Rb₂HgSe (Fm3̄m, no. 225) by vdW-DF2 (remark: without LO-TO splitting) => highest phonon wavenumber at q = 0 (without LO–TO splitting) 86 cm⁻¹
SrMgAgSn₂ (I4̄m2, no. 119), -3% strain applied along the [001] axis by HSE03 => frequency of the lowest Γ-point optical mode (negative values denote imaginary frequencies) 34.43 cm⁻¹
V2Ni (Fmmm) by HISS (remark: without LO-TO splitting) => highest phonon wavenumber at q = 0 (without LO–TO splitting) 325 cm⁻¹
CuCdGaSe3 (Cm) by r2SCAN => atomic volume 24.0 Å³/atom
Fr2Mn2BrCl5 (Amm2), +2.4% uniaxial strain along [100] by PBEsol (remark: not the ground state) => frequency of the lowest Γ-point optical mode (negative values denote imaginary frequencies) 18.61 cm⁻¹
InGa₂Al₃As₆ (P3m1, no. 156), +4.5% (0001) biaxial strain by PBEsol => atomic volume 25.3 Å³/atom
LuCuSn (P6₃/mmc, no. 194) by PBEsol => atomic volume 19.9 Å³/atom
Ti₂NbC (C2/m, no. 12) by HISS => atomic volume 14.1 Å³/atom
Hf₂TaCu (P4/mmm, no. 123) by HSE06 => electronic DOS in a window of about ±0.2 eV centered on the Fermi energy 0.718 states/eV per atom, average vF 3.973 10⁵ m/s
InAl3Sb2As2 (R3m) by HSEsol => calculated Eg 0.94 eV
In₄NSbPAs (Cm, no. 8) by mBEEF => enthalpy of formation -0.08 eV atom⁻¹
RuAsSe (P2₁/c, no. 14) by LDA => calculated Eg 0.62 eV
TiRuRhIn (F4̄3m, no. 216) by r2SCAN-L => atomic volume 15.6 Å³/atom
titanium monosilicide (Cmcm, no. 63) by r2SCAN => enthalpy of formation -0.80 eV atom⁻¹ [expt.: TiSi (orthorhombic, Pnma): formation enthalpy = -39.2 kcal/mol]
Sc₂Te (I4/mmm, no. 139) by PBEsol => frequency of the lowest Γ-point optical mode (negative values denote imaginary frequencies) 87.42 cm⁻¹
NaLiGa2Se4 (I-4) by r2SCAN (remark: without LO-TO splitting) => highest phonon wavenumber at q = 0 (without LO–TO splitting) 269 cm⁻¹
Hf₂PtAu (Cmmm, no. 65) by r2SCAN => enthalpy of formation -0.72 eV atom⁻¹
Na₂Ta₂SeS₃ (P3m1, no. 156) by PBEsol => elastic stiffness c13 39.99 GPa, elastic stiffness c33 136.4 GPa, elastic stiffness c44 41.84 GPa, Poisson's ratio (Voigt–Reuss–Hill average) 0.236, longitudinal acoustic velocity (polycrystalline average) 4.739 km/s, isotropic aggregate VS 2.785 km/s
Sr₂ThCu₂S₅ (C2/m, no. 12) by HISS+SOC (remark: without LO-TO splitting) => highest phonon wavenumber at q = 0 (without LO–TO splitting) 339 cm⁻¹
CsMgBi (P4/nmm) by DD-RSH-CAM => calculated Eg 1.16 eV
Ba2CoAl (R3m) by BEEF-vdW => electronic DOS in a window of about ±0.2 eV centered on the Fermi energy 1.204 states/eV per atom, average vF 2.060 10⁵ m/s
Hf6Al3CN2 (C2/m) by r2SCAN+D3(BJ) => electronic DOS in a window of about ±0.4 eV centered on the Fermi energy 0.286 states/eV per atom
Ti₄Pt₄Pb₃Si (Amm2, no. 38) by r2SCAN+SOC => calculated min. direct gap 0.583 eV
L21 TaCo₂Al, -2.25% strain applied along the [110] axis by TPSS => net magnetic moment μ 0.50 μ_B/atom [expt.: unstrained TaCo2Al (Fm-3m): saturation moment per atom = 0.375 μB]